Computed values

| compound | space group | case | method | result | lab value |
|---|---|---|---|---|---|
| rhombohedral ScCuO$_2$ | - | +2.25% shear, axes [11$\bar{2}$0] and [1$\bar{1}$00] | PBEsol+D3(BJ)-ATM | calculated minimum direct band gap 2.171 eV | unstrained ScCuO2 (3-layer polytype, R-3m): optical gap 3.88 eV (powder, UV-vis absorption spectra) |
| Bi$_2$O$_2$Te | R3m, No. 160 | pressurized to 8 GPa | HSE06@PBE | calculated band gap 0.64 eV | - |
| AlBNP | P$\bar{6}$m2, No. 187 | - | PBE+D3(BJ) | K$_0$ 85 GPa | - |
| Rb$_2$PbO$_3$ | Cmcm, No. 63 | fixed Cs$_2$PbO$_3$ cell | DFT-PBEsol | calculated band gap 1.26 eV | - |